Computed values

r2SCAN meta-GGA run on HfO2 in Pbca finished: frequency-pressure slope of the highest phonon mode = 5.1 cm-1/GPa, mode Grüneisen parameter of the highest-frequency phonon = 1.41, bulk modulus of elasticity = 218 GPa [experiment: bulk modulus = 220 GPa (at room temperature, by x-ray diffraction under pressure)]